Simulation summary

cubic Mo-Ni-Al compound MoNi2Al [Fm-3m] | DFT-LDA | volume per atom 12.1 Å3/atom
orthorhombic strontium hafnium titanium oxide Sr2HfTiO6 [Amm2], biaxially strained by -0.8% in the (001) plane | DFT (PBEsol) | energy difference ΔE with respect to the unstrained lattice 1.856 meV/atom | mean in-plane stress (negative in compression) -2.682 GPa
trigonal lutetium yttrium scandium oxide Lu2YSc3O9 [P3m1], lattice parameters set to La2YSc3O9 values | r2SCAN meta-GGA | calculated smallest valence-to-conduction band gap at the same k-point 4.084 eV
rhombohedral GeSnSeTe [R3m] | DFT (PBE) | calculated smallest valence-to-conduction band gap at the same k-point 0.422 eV
Nb2FeB2 [Pmc21] | DFT (PBE) | maximum local spin moment 1.870 Bohr magnetons
orthorhombic magnesium cadmium copper oxide MgCdCuO3 [Cmcm] | DFT (PBEsol) | volume per atom 12.2 Å3/atom
trigonal Sn3TeSe5 [P3m1] | r²SCAN+rVV10 | electronic density of states near the Fermi level (within about 0.2 eV) 0.146 states/eV per atom
WNbS4 [C2/m], at 3 GPa | GFN1-xTB (tight binding) | electronic density of states near the Fermi level (within about 0.4 eV) 0.547 states/eV per atom
trigonal Fe2CaPAs [P3m1], under 4 GPa | DFT (PBEsol) | electronic density of states near the Fermi level (within about 0.2 eV) 0.865 states/eV per atom | maximum local spin moment 1.482 Bohr magnetons
chalcopyrite ZnSnP2 [I-42d] | revPBE+D3(BJ) | C13 56.85 GPa | C33 110.8 GPa | C44 52.59 GPa | ν_VRH 0.271 | v_L (polycrystal) 5.281 km s⁻¹ | v_t (polycrystal) 2.961 km s⁻¹
trigonal indium gallium nitride InGaN2 [P3m1] | optB88-vdW (remark: doubtful: the gap is so narrow that the bands may be crossed or inverted) | calculated energy gap 0.11 eV; vs observed: In0.5Ga0.5N (alloy, wurtzite, P63mc): band gap = 1.75 eV (film, 295 K, optical absorption)
low-temperature 2H-MnBaO3 | LDA+U | calculated energy gap 1.50 eV
monoclinic yttrium gallium aluminum nitride YGa2AlN4 [Pm], ε_[100] = -1.6%, uniaxial | DFT (PBEsol) | calculated energy gap 1.22 eV
cubic Nb-Ni-Sn compound NbNi4Sn [F-43m], lattice parameters set to ZrNi4Sn values | rev-vdW-DF2 | electronic density of states near the Fermi level (within about 0.2 eV) 0.865 states/eV per atom | near-E_F spin polarization -23.48 % | maximum local spin moment 0.205 Bohr magnetons
AlNbCSi [R3m] | SevenNet-l3i5 (machine-learned potential) (remark: doubtful: it relaxed to a cell whose proportions differ from the given one's by over 8%) | formation enthalpy -0.24 eV/atom
monoclinic indium lithium oxide In3Li5O4 [C2/m] | MACE-MPA-0 (machine-learned potential) | lowest ω_opt(Γ) (< 0 if imaginary) -235.8 1/cm
monoclinic cadmium manganese zinc telluride CdMn2ZnTe4 [Pm] | DFT (PBEsol) | net spin moment 1.25 Bohr magnetons per atom
tetragonal Cd4YSbO4 [P4/mmm], lattice parameters set to YCd4AsO4 values | DFT (PBE) | Voigt–Reuss–Hill shear modulus 31.11 GPa | Hill-averaged Young's modulus 84.46 GPa | C11 152.1 GPa | C12 96.29 GPa | C13 66.64 GPa | C33 134.4 GPa
PtAgCu2 [R-3m] | PET-OMAD-S (machine-learned potential) | lowest ω_opt(Γ) (< 0 if imaginary) 34.43 1/cm
monoclinic LaPb2PS6 [C2/m] | DFT (PBEsol) (remark: doubtful: the average over energy may be far from the value at the Fermi level itself, and can even change the other way) | electronic density of states near the Fermi level (within about 0.2 eV) 0.209 states/eV per atom
2H delafossite AlCuO2, (0001) plane strained biaxially by +2.4%, remaining dimensions unchanged | DFT (PBEsol) | lowest ω_opt(Γ) (< 0 if imaginary) 74.36 1/cm | mean clamped-ion dielectric constant 5.509; vs observed: unstrained AlCuO2 (R-3m): electronic permittivity = 3.6 (single crystal, along c, refractive index from interference fringes)
GaSb [P63mc], on the lattice of InSb | MACE-MPA-0 (machine-learned potential) | Voigt–Reuss–Hill shear modulus 19.35 GPa | Hill-averaged Young's modulus 39.24 GPa | C11 39.60 GPa | C12 2.72 GPa | C13 -2.04 GPa | C33 44.58 GPa; vs observed: unstrained GaSb (F-43m): shear modulus = 34.2 GPa (isotropic average of measured elastic constants); unstrained GaSb (cubic, F-43m): Young's modulus = 76 GPa (298 K)
cubic rubidium platinum hydride Rb2PtH6 [Fm-3m] | DFT (PBEsol) | calculated smallest valence-to-conduction band gap at the same k-point 3.924 eV
21R-SiC [R3m], +0.75% uniaxial strain along [1-100] | GFN1-xTB (tight binding) | hole eff. mass (directional harmonic avg.) 0.922 m_0; vs observed: unstrained SiC (alpha, wurtzite, P63mc): hole mass = 1 m_e (300 K)